monoclinic YGdMg₁₀ (space group C2/m)
functional: r²SCAN
magnetization M: 0.63 μB per atom

monoclinic Mg₂Ca₂Sr₂Sb₂AsP (space group Cm)
functional: r2SCAN+D3(BJ)
electron band mass: 0.32 m_e

orthorhombic Ru₃CuNi₂Pt₂ (space group Fmmm)
functional: GGA-PBEsol
minimum optical phonon frequency ω_min at the Γ point (imaginary modes negative): 63.19 cm⁻¹

RuCoNi2Si8 (space group P4/mmm)
functional: GGA-PBEsol
cell volume per atom: 13.3 Å³/atom

trigonal Al₄AsSb₃ (space group P3m1)
functional: r²SCAN
formation energy per atom: -0.32 eV atom⁻¹

hexagonal PtRhRu₄ (space group P-6m2)
functional: GGA-PBEsol
density of states N(E) averaged over approximately EF ± 0.2 eV: 1.050 states/eV per atom
GH: 152.1 GPa
Hill-averaged Young's modulus: 394.5 GPa
single-crystal elastic constant C11: 567.7 GPa
single-crystal elastic constant C12: 209.9 GPa
single-crystal elastic constant C13: 190.3 GPa

hexagonal RuW₂N (space group P-6m2)
functional: r2SCAN+rVV10
cell volume per atom: 12.4 Å³/atom

cubic CdMg₃S₄ (space group P-43m)
functional: GGA-PBEsol
mean clamped-ion dielectric constant: 4.585
directionally averaged long-wavelength refractive index: 2.141
optical anisotropy Δn (ne − no): 0.000

CaSnO3 (space group Cmcm), +1% uniaxial strain along [100]
functional: rigid-ion Morse (force field)
cell volume per atom: 12.2 Å³/atom
measured: unstrained CaSnO3 (Pm-3m): volume 10.97 Å³/atom (diffraction)

rhombohedral BiTlLi₂Br₆ (space group R-3)
functional: optB88-vdW
hole conductivity effective mass (directional harmonic mean): 0.742 m_e

orthorhombic WNb₂TiP₄ (space group Pmm2)
functional: GGA-PBEsol
bulk modulus K: 201 GPa

cubic W₄ZrSc (space group F-43m), under biaxial strain of -1.5% in the (111) plane
functional: PET-OMAD-S (machine-learned potential)
cell volume per atom: 17.8 Å³/atom

hexagonal molybdenum mononitride (space group P-62m)
functional: r²SCAN
ρ0 × λ (∥ c): 7.866 10⁻¹⁶ Ω m²

tetragonal AlZnBO₄ (space group I-4), under 12 GPa
functional: r2SCAN+D3(BJ)-ATM
calculated lowest direct bandgap: 5.482 eV

trigonal Pt₉TiHf₂ (space group P-3m1)
functional: r2SCAN+rVV10
density of states N(E) averaged over approximately EF ± 0.4 eV: 0.414 states/eV per atom

orthorhombic Sn₃SiO₈ (space group Immm)
functional: mTASK
hole conductivity effective mass (directional harmonic mean): 1.420 m_e

CaTlSbBr2Cl4 (space group C2), +1.5% uniaxial strain along [001]
functional: HSE
calculated lowest direct bandgap: 3.918 eV

monoclinic InSc₂Y₃N₆ (space group C2/m)
functional: GGA-PBEsol
formation energy per atom: -1.52 eV atom⁻¹

KAcPb2Se4 (space group I4/mmm)
functional: GGA-PBEsol
minimum optical phonon frequency ω_min at the Γ point (imaginary modes negative): -27.45 cm⁻¹

cubic InTi₃N (space group Pm-3m)
functional: HSE
cell volume per atom: 14.4 Å³/atom

orthorhombic WSi₃C₄ (space group Amm2)
functional: MACE-MPA-0 (machine-learned potential)
cell volume per atom: 11.2 Å³/atom

monoclinic As₄Se₅ (space group P2₁/m), under 3 GPa
functional: r2SCAN50
calculated lowest direct bandgap: 3.930 eV

monoclinic GaAlInSc₂N₅ (space group Cm)
functional: GGA-PBEsol
mean clamped-ion dielectric constant: 8.474
directionally averaged long-wavelength refractive index: 2.911

hexagonal Na₂Cs₄PAs (space group P-6m2)
functional: GGA-PBEsol
cell volume per atom: 37.9 Å³/atom

tetragonal Ru₂ZnB₂ (space group P4/mbm)
functional: HSE
density of states N(E) averaged over approximately EF ± 0.2 eV: 0.229 states/eV per atom

hexagonal ZrSiC₂ (space group P6₃mc)
functional: MS-PBEl
electron band mass: 0.25 m_e

trigonal WTaSiC₃ (space group P3m1)
functional: TM
formation energy per atom: 0.22 eV atom⁻¹

orthorhombic FeSbAs (space group Pmn2₁)
functional: PET-OMat-S (machine-learned potential)
remark: without LO-TO splitting
ω_max(Γ): 284 cm⁻¹

orthorhombic tungsten monoboride, uniaxially strained by +1.2% along [010]
functional: r2SCAN-L
density of states N(E) averaged over approximately EF ± 0.2 eV: 0.408 states/eV per atom
average Fermi velocity: 6.532 10⁵ m/s
total energy per atom referenced to zero strain: 1.440 meV/atom
uniaxial stress σ (positive in tension): 3.808 GPa

tetragonal CdLiRbSe₂ (space group I-4m2)
functional: DD-PBE0
calculated lowest direct bandgap: 2.686 eV

Ta2Ti3Ni (space group R-3m)
functional: GGA-PBEsol
single-crystal elastic constant C33: 263.2 GPa
single-crystal elastic constant C44: 78.05 GPa
unscreened plasma energy averaged over polarisation directions: 3.079 eV
ωp (basal plane): 2.816 eV
intraband plasma frequency ωp (E ∥ c): 3.545 eV
directionally averaged resistivity–mean free path product: 12.95 10⁻¹⁶ Ω m²

tetragonal GaNiHf (space group I4mm)
functional: GGA-PBEsol
formation energy per atom: -0.45 eV atom⁻¹